We ran LDA on MoSeTe in P-6m2, #187 and found that its electron effective mass m* is 0.72 m_e. We ran LDA on SrSiP₂ in P3m1, #156 (remark: doubtful) and found that its density of states N(E) averaged over approximately EF ± 0.2 eV is 0.271 states/eV per atom. When Li₃La in P4/mmm, #123 is calculated with PBE (remark: without LO-TO splitting), the highest-frequency Γ mode without LO–TO splitting is 293 cm^-1. In the lab, unstrained Zn2As2O7 (C2/c) shows a volume of 12.13 Å³/atom (240 K, diffraction). We ran PBE on Zn₂As₂O₇ in C2/m, #12 (-1.2% biaxial strain parallel to (010)) and found that its volume is 12 Å3/atom. We ran PBE on BaIr₂Bi₂ in I4/mmm, #139 and found that its density of states N(E) averaged over approximately EF ± 0.2 eV is 0.579 states/eV per atom. We ran PBEsol on AlSbP₂Br₂ in P2/m, #10 and found that its shortest center-to-vertex distance in the P coordination polyhedron is 2.117 Å and its longest P bond length in the first coordination shell is 2.117 Å. When La2CoNi7Zn2 in P-6m2 (+3% biaxial strain in the (0001) plane) is calculated with PBEsol, the unit-cell parameter a is 5.188 Å, the unit cell dimension c is 7.619 Å, the calculated density is 8.214 g/cm³, the mean nearest-neighbour distance is 2.501 Å, the shortest center-to-vertex distance in the Zn coordination polyhedron is 2.440 Å and the longest Zn bond length in the first coordination shell is 2.457 Å. We ran PET-MAD-S 1.6 (machine-learned potential) on CaGe₆N₈ in Imm2, #44 and found that its G_VRH is 59.67 GPa, its Hill-averaged Young's modulus is 146.3 GPa, its Poisson's ratio (Hill) is 0.226, its isotropic aggregate VP is 5.958 km/s, its polycrystalline shear wave velocity is 3.544 km/s and its Debye temperature (elastic) is 488.2 K. When CSi₃ in P-4m2, #115 is calculated with MACE-MPA-0 (machine-learned potential) (remark: doubtful: it relaxed to a cell whose proportions differ from the given one's by over 8%), the volume is 14 Å3/atom. When GaAlBSb₃ in P3m1, #156 is calculated with PBE, the formation enthalpy is 0.2 eV/atom. When LiFeF₃ in Cmc2₁, #36 (+1.2% biaxial strain parallel to (001)) is calculated with PBEsol, the total magnetic moment per atom is 0.0 μB per atom. When VCoNiSi3 in R3m (+1.2% uniaxial strain along [0001]) is calculated with LDA, the density of states N(E) averaged over approximately EF ± 0.4 eV is 0.560 states/eV per atom. We ran RPBE on RbCdF₃ in Pm-3m, #221 (-0.75% biaxial strain parallel to (110)) and found that its volume is 19 Å3/atom. We ran PBE+U on Li2Mn6HgO12 in P-3 and found that its maximum atom-resolved spin moment is 3.740 μ_B. We ran LAK on K₂TaNbO₆ in Pmm2, #25 and found that its theoretical minimum direct band gap is 2.701 eV. We ran PET-MAD-S 1.6+D3(BJ) (machine-learned potential) on ZrPtSi in F-43m (-1.5% biaxial strain in the (001) plane) and found that its frequency of the lowest Γ-point optical mode (negative values denote imaginary frequencies) is 226.6 cm^-1.